Simulation summary

Within HSE06, trigonal As2B5InSb4 (P3m1, #156) is found to have a calculated band gap of 0.0 eV. Within GGA-PBEsol, rutile GeO2 (P42/mnm) (+0.75% biaxial strain in the (110) plane) is found to have a calculated band gap of 0.9 eV. In experiments on unstrained GeO2 (rutile, P42/mnm), the band gap is 4.6 eV (single crystal, spectroscopic ellipsometry). Ca3AsSb (Pmm2) (-1% biaxial strain in the (001) plane) was studied in LAK, where its calculated band gap equals 1.1 eV. A sheet of TlGaTe2 (+0.75% uniaxial strain in its plane, at right angles to a shortest lattice vector) was studied in HSE06@PBE, where its calculated band gap equals 1.3 eV. Within GW (G0W0 from PBE), monoclinic ordered Ga0.75Al0.25P (Cm, #8) is found to have a calculated band gap of 2.2 eV. Mn2NiS2Se (P3m1) (+2% biaxial strain in the (11-20) plane, other dimensions held) was studied in GGA-PBEsol (remark: doubtful), where its calculated band gap equals 0.0 eV. Within TPSS, orthorhombic O4SnTi (Cmmm, #65) is found to have a calculated band gap of 1.7 eV. Within HSEsol, trigonal ordered In0.5Ga0.5S0.25Se0.75 (P3m1, #156) is found to have a calculated band gap of 1.1 eV.